Computed values

ScAlN2 (R-3m), +0.5% biaxial strain in the (10-10) plane | rev-vdW-DF2 | calculated minimum direct energy gap: 2.562 eV
Li4ZrS3O (Cmc2_1, No. 36) | LDA | calculated minimum direct energy gap: 2.537 eV
2H-WSSe | HSE06+D3(BJ) | calculated minimum direct energy gap: 2.246 eV; vs experiment: WSSe (alloy, P63/mmc): optical gap = 1.77 eV (1 layer, micro-photoluminescence peak)
LuScAl2O6 (Imm2, No. 44) | HSE06 | calculated minimum direct energy gap: 5.635 eV
InGaY2N4 (Pm, No. 6) | HSE06@PBE | calculated minimum direct energy gap: 1.740 eV
Ga5Al3Se8 (P3m1, No. 156), +3.38% [1-100]/[0001] shear strain | HSE06@PBE | calculated minimum direct energy gap: 1.945 eV
ZrPtSe4 (P2/c, No. 13), ε_biax = +1% in the (100) plane, all other strains zero | HSE06@PBE | calculated minimum direct energy gap: 0.883 eV
In3GaP4 (Cm), -0.5% uniaxial strain along [001] | HSE06@PBE | calculated minimum direct energy gap: 1.338 eV; vs experiment: In0.75Ga0.25P (P63mc): band gap = 1.6 eV (nanostructure, 10 K, photoluminescence assigned to band-to-band emission)
Cd2Zn2Se2TeS (P3m1, No. 156), using the Hg2Zn2Se2TeS cell parameters | r2SCANh | calculated minimum direct energy gap: 0.833 eV
InCu7O4 (C2/m), -1% biaxial strain in the (001) plane | LDA+U | calculated minimum direct energy gap: 0.752 eV
TiO2 (P42/nmc), on the lattice of ZrO2 | HSE06 | calculated minimum direct energy gap: 3.528 eV; vs experiment: unstrained TiO2 (anatase, I41/amd): smallest direct gap = 3.5 eV
SiO2 (P6222) | PBE+D3 | calculated minimum direct energy gap: 5.693 eV; vs experiment: SiO2 (P42/mnm): optical gap = 8.75 eV (single crystal, 290 K, optical absorption threshold)
MgZnO2 (Cmmm, No. 65), input structure: orthorhombic Cmmm, polymorph 1 | r²SCAN | calculated minimum direct energy gap: 2.655 eV; vs experiment: MgZnO2 (alloy, P63mc): band gap = 4.5 eV (film)
CsKCdSe2 (P-4m2, No. 115), using the CsKMgSe2 cell parameters | HSE06@PBE | calculated minimum direct energy gap: 2.235 eV
calcium bromide (CaBr2) (Pnnm, No. 58), using the CaCl2 cell parameters | r²SCAN | calculated minimum direct energy gap: 4.847 eV
pyrochlore silver tantalate | PBE | calculated minimum direct energy gap: 1.568 eV
SnSiC2 (P-4m2, No. 115) | B3LYP | calculated minimum direct energy gap: 3.440 eV
HgCd2S2Se (Imm2, No. 44) | HSE06@PBE | calculated minimum direct energy gap: 1.133 eV
zirconium diselenide (ZrSe2) (P2_1/c, No. 14) | LDA | calculated minimum direct energy gap: 0.636 eV; vs experiment: ZrSe2 (P-3m1): smallest direct gap = 1.61 eV
Sn3S2Se4 (P-3m1), P-3m1 order with 33% unlike pairs | HSE06 | calculated minimum direct energy gap: 1.626 eV
K4OI2 (I4/mmm, No. 139), biaxial ε∥ = +2%, (100) plane | HSE06@PBE | calculated minimum direct energy gap: 2.640 eV
In2GaAlN4 (Pm) | HSE06@PBE | calculated minimum direct energy gap: 1.586 eV
HfZr3O8 (Pmmm, No. 47), under 3 GPa pressure | optB88-vdW | calculated minimum direct energy gap: 3.304 eV
GeSb2SeTe3, isolated sheet, εxx = +1%, other strain components zero, x ∥ shortest lattice vector | GLLB-SC | calculated minimum direct energy gap: 0.684 eV